Simulation summary

DFT (PBEsol) predicts that LiCrO2 (P2/c) has a calculated band gap of 1.35 eV.
DFT (PBEsol) predicts that AuAg2Zn (I4/mmm) (at the lattice parameters of AuCu2Zn) has a phonon-limited resistivity at 300 K of 2.8 μΩ cm.
DFT (PBEsol) gives GaAl3P3N (Amm2) (remark: without LO-TO splitting) a highest zone-center phonon of 598 cm⁻¹.
r2SCAN meta-GGA gives In5Ga2N5As2 (R3m) (under 3 GPa) a volume of 16.9 Å³ per atom.
DFT (PBEsol) gives Zn3S2Se (P3m1) (-1.5% biaxial strain in the (0001) plane) a lowest optical phonon at the zone centre (negative if imaginary) of 52.53 cm⁻¹, a mean lattice thermal conductivity at 300 K of 18.59 W/(m K), a lattice thermal conductivity across the c axis at 300 K of 19.40 W/(m K), a lattice thermal conductivity along the c axis at 300 K of 16.98 W/(m K) and a mean lattice thermal conductivity at 300 K with a single isotope of each element of 19.61 W/(m K).
DFT-LDA predicts that SbO2F (Cc) has a volume of 12.1 Å³ per atom.
DFT (PBEsol) predicts that CaSc2Pd3 (P4/mmm) (at the lattice parameters of CaSc2Ni3) (remark: without LO-TO splitting) has a highest zone-center phonon of 288 cm⁻¹.
vdW-DF-cx gives PtBiTe (Pmn21) (at the lattice parameters of PtSbTe) a density of states within about 0.2 eV of the Fermi level of 0.502 states/eV per atom.
HSE06 hybrid DFT gives WMoN (P4/nmm) (at the lattice parameters of VMoN) (remark: without LO-TO splitting) a highest zone-center phonon of 667 cm⁻¹.
PET-MAD-S 1.6+D3(BJ) (machine-learned potential) gives CuAu-type copper indium sulfide (remark: without LO-TO splitting) a highest zone-center phonon of 312 cm⁻¹. Measurements on CuInS2 (I-42d) find a highest zone-centre phonon of 328 cm⁻¹ (infrared spectroscopy).
r2SCAN meta-GGA gives CsLiZnF6 (P312) a volume of 16.4 Å³ per atom.
PET-OMat-S (machine-learned potential) predicts that Ga2Al3PBi4 (R3m) (at the lattice parameters of Ga2Al3PSb4) has a lowest optical phonon at the zone centre (negative if imaginary) of 20.69 cm⁻¹.
HSE06 hybrid DFT gives Zr2PdPtCu2In2 (P-4m2) a calculated band gap of 0.00 eV.
r2SCAN meta-GGA predicts that PbCO2Cl (C2/m) (ε_biax = +1% in the (010) plane) has an energy relative to the unstrained cell of 0.728 meV/atom and a mean in-plane stress, positive in tension of 0.688 GPa.
HSE06 hybrid DFT gives barium hexafluoroplumbate (BaPbF6) (R-3) (+2.25% [1-100]/[0001] shear strain) a calculated smallest direct gap of 5.500 eV.
DFT (PBEsol) gives Li3Ag3Sb2O8 (R3) a formation energy of -1.09 eV per atom.
DD-RSH-CAM predicts that Na2CdSiSe4 (I-4) has a calculated band gap of 3.67 eV.
r2SCAN meta-GGA predicts that Cd3ZnSe4 (R3m) (under 3 GPa) has a lowest optical phonon at the zone centre (negative if imaginary) of 22.75 cm⁻¹.
optB88-vdW gives Nb5Ir (Cmmm) a density of states within about 0.2 eV of the Fermi level of 0.623 states/eV per atom.
EAM (force field) predicts that Ni2Ag3 (R-3m) has a shear modulus (Hill average) of 38.28 GPa, a Young's modulus (Hill average) of 103.8 GPa, an elastic constant C11 of 184.4 GPa, an elastic constant C12 of 93.00 GPa, an elastic constant C13 of 82.88 GPa and an elastic constant C33 of 195.5 GPa.
HISS gives ScGeIO6 (P312) (at the lattice parameters of ScPbIO6) (remark: without LO-TO splitting) a highest zone-center phonon of 722 cm⁻¹.
DFT (PBEsol) gives BaSrAl4S4Se4 (C222) a lowest optical phonon at the zone centre (negative if imaginary) of 39.11 cm⁻¹, a mean electronic relative permittivity of 5.134 and a long-wavelength refractive index (mean over directions) of 2.266.
DFT-LDA predicts that BaCuSb (P-6m2) has a lowest optical phonon at the zone centre (negative if imaginary) of 91.49 cm⁻¹.
PET-OMAD-S (machine-learned potential) predicts that Pb2GeSn (Pmm2) (remark: without LO-TO splitting) has a highest zone-center phonon of 194 cm⁻¹.